DFT results

Formula	Symmetry	experiment	Method	Remark	Volume [Å³/atom]
cubic Mo6CuPt	Pm-3	-	AM05	-	14.8
monoclinic Pd4Au3In2	C2/m	-	HSE06	-	16.9
monoclinic SnPb4Se5S	C2/m	-	PET-MAD-S 1.6 (machine-learned potential)	-	29.1
triclinic Pt3AgAuCu2	P1	-	EAM (force field)	-	14.2
monoclinic CoPt3Ni3	Cm	-	PBEsol	-	12.7
monoclinic Y2Lu2As2SbBi	P2/m	-	r2SCAN	-	26.7
triclinic CoSb2O3Br2	P-1	-	rVV10	not the ground state	21.0
orthorhombic Mg2ZnO3	Cmmm	-	r2SCAN+rVV10	-	9.4
Mg3ZnIn4As4Se4	R3m	-	r2SCAN	-	27.1
orthorhombic Ba2SrCl6	Immm	-	r2SCAN	-	31.5
GeSb2Te4	Pbam	-	rev-vdW-DF2	-	32.9
PtTiAl3	P3m1	-	PBEsol	-	17.0
orthorhombic VFe2Pb3	Cmmm	-	PET-OMat-S (machine-learned potential)	-	20.7
cubic Sc6In2O	Fm-3m	-	PBEsol	-	19.4
orthorhombic LaCuRuGe2	F222	-	BEEF-vdW	-	19.0
In3GaTe2Se2	Pm	-	PET-OMat-S+D3(BJ) (machine-learned potential)	-	31.0
trigonal ruthenium(III) iodide (RuI3)	P-31m	-	r2SCAN+D3(BJ)	-	32.8
orthorhombic Ba4MgZnBi4	I222	-	PBEsol	-	37.3
KTaO3	Pm-3m	volume 12.69 Å³/atom (298 K, diffraction)	PBE0	-	12.7
cubic LaCe3Ni4Bi4	P-43m	-	PET-OMat-S (machine-learned potential)	-	24.4
Ni3Bi2Te2	C2/m	-	PBEsol	-	20.2
monoclinic Ti2Nb4Mo8AlAg	C2/m	-	PBEsol	-	15.8
trigonal Ba3Zr2PbO9	P-3m1	-	HSE06	-	15.0
orthorhombic Ba2CuAgAs2	Amm2	-	PBEsol	-	30.2